| crystal | symmetry | system | observed | method | remark | volume [Å3/atom] |
|---|---|---|---|---|---|---|
| SiAsS | P-1, no. 2 | uniaxially strained by +1.2% along [100] | - | PET-MAD-S 1.6+D3(BJ) (machine-learned potential) | - | 23.2 |
| Pd2AuZn | Cmmm | - | - | HSE12+SOC | - | 15.1 |
| Li3Cl2At | Imm2, no. 44 | ε_biax = -2.4% in the (001) plane | - | r2SCAN meta-GGA | - | 24.7 |
| ordered Al0.75Ga0.25Sb | P-43m, no. 215 | - | - | PET-OMat-S (machine-learned potential) | - | 30.2 |
| NaCaLuH6 | P-6 | -1.5% biaxial strain in the (0001) plane | - | PET-OMat-S (machine-learned potential) | - | 10.6 |
| NaRbZnS2 | P3m1 | - | - | BEEF-vdW | - | 27.4 |
| ordered In0.25Al0.75P0.5Sb0.25As0.25 | Amm2, no. 38 | at a pressure of 4.5 GPa | - | PET-MAD-S 1.6 (machine-learned potential) | - | 22.9 |
| IrRu7 | Cmm2, no. 35 | - | - | r2SCAN meta-GGA | - | 13.6 |
| TaRhNiAu | I-4m2 | - | - | r2SCAN meta-GGA | - | 14.6 |
| Al3Cu2Y | P6/mmm, no. 191 | - | - | HISS | - | 16.6 |
| ZnMg2 | I4/mcm | - | - | vdW-DF-cx | - | 19.3 |
| InCuLa4 | P4/mmm, no. 123 | - | - | HSE03 | doubtful: it relaxed to a cell whose proportions differ from the given one's by over 8% | 32.4 |
| AgSn | Cmcm | - | - | HSE06 hybrid DFT | doubtful: it relaxed to a cell whose proportions differ from the given one's by over 8% | 22.1 |
| CuAuCaGe2 | I-4m2, no. 119 | - | - | r²SCAN+rVV10 | - | 18.6 |
| Al3Fe2Mn | P4/mmm, no. 123 | at a pressure of 12 GPa | - | HSE06 hybrid DFT | - | 11.6 |
| ScLi2RbAs2 | P-3m1, no. 164 | - | - | SG4 | - | 22.0 |
| ScYRb2Se2S2 | P2/m, no. 10 | - | - | DFT (PBEsol) | - | 26.6 |
| Ca2Zn2SiGe | P-6m2 | - | - | r2SCAN meta-GGA | - | 21.3 |
| full-Heusler AlFe2Ta | Fm-3m, no. 225 | - | - | DFT (PBEsol) | - | 12.5 |
| B2 MnNi | Pm-3m, no. 221 | uniaxially strained by +1.5% along [001] | unstrained MnNi (Pm-3m): volume = 13.23 Å³/atom (diffraction) | HSE06 hybrid DFT | - | 13.0 |
| AlGaS2Se | Cm, no. 8 | uniaxially strained by +2.4% along [010] | - | PET-OMAD-S (machine-learned potential) | - | 22.7 |
| Bi2GeO5 | Cmc2_1, no. 36 | - | volume = 14.46 Å³/atom (diffraction) | r2SCAN meta-GGA | - | 14.6 |
| Al2InP3 | P3m1, no. 156 | at a pressure of 2 GPa | - | GFN1-xTB (tight binding) | - | 22.5 |
| ordered ZrS0.5SeTe0.5 | Cm, no. 8 | uniaxially strained by -1% along [010] | - | r²SCAN+D3(BJ) | - | 26.5 |
| In3AgAs2Se2 | P-4m2, no. 115 | - | - | HSE06 hybrid DFT | - | 28.4 |
| GaTiLaGe2 | I-4m2, no. 119 | - | - | DFT-LDA | - | 19.3 |
| Mg3CuGa3Ge2 | P-62m | - | - | HSE06 hybrid DFT | - | 17.7 |
| RbK5P2 | P3m1 | -1.5% biaxial strain in the (0001) plane | - | PET-OMat-S+D3(BJ) (machine-learned potential) | - | 33.9 |
| AlAg2BS4 | I-4, no. 82 | ε_biax = +1.5% in the (001) plane | - | MACE-MPA-0 (machine-learned potential) | - | 19.2 |
| CdZn3Te4 | P3m1 | - | - | r2SCAN meta-GGA | - | 30.2 |
| B3Al2As4Sb | R3m, no. 160 | - | - | DFT (PBEsol) | - | 18.0 |
| Cu4ZrLi | F-43m, no. 216 | - | - | DFT (PBEsol) | - | 13.5 |